First-principles data

| Compound | Symmetry | Case | Functional | Remark | Result | lab value |
|---|---|---|---|---|---|---|
| BaPt4P6 | C2/c, monoclinic | - | DFT-r2SCAN | - | B0 150 GPa | - |
| YSGG | Ia-3d, cubic | - | DFT-r2SCAN | - | B0 164 GPa | - |
| HfTi2C2As | P63/mmc, hexagonal | - | DFT-r2SCAN | - | mean atomic volume 13.0 A^3/atom | - |
| AcNbO4 | P2/c | - | DFT-r2SCAN | - | mean atomic volume 14.8 A^3/atom | - |
| Th16Au17In15 | I-43m | - | DFT-r2SCAN | - | elastic shear modulus 35 GPa; elastic modulus 93 GPa | - |
| titanium diantimonide(312) surface | I4/mcm, tetragonal | - | DFT-r2SCAN | - | surface energy 0.91 J m-2 | - |
| BeMoN2 | P63mc | (10-13) surface | DFT-r2SCAN | may be polar | surface energy 2.78 J m-2 | - |
| CsCl-type MgRh | - | - | DFT-r2SCAN | - | mass density 7.17 g/cm³; E_hull (compound itself excluded from the hull) -62 meV/atom; energy of cohesion 4.04 eV atom⁻¹; DOS at EF 0.45 per eV per atom | - |
| Fe3As2 | C2/m, monoclinic | - | DFT-r2SCAN | - | magnetic moment per atom 0.94 Bohr magnetons per atom | - |
| TlLu7Ge4O20 | P1, triclinic | - | DFT-r2SCAN | - | mean atomic volume 13.8 A^3/atom | - |
| cobalt orthovanadate | R-3m, rhombohedral | - | r2SCAN+U | - | mean atomic volume 11.0 A^3/atom | Co3V2O8 (Cmce): volume 11.07 Å³/atom (diffraction) |
| YFe5Sn | P4/nmm, tetragonal | - | DFT-r2SCAN | - | B0 100 GPa | - |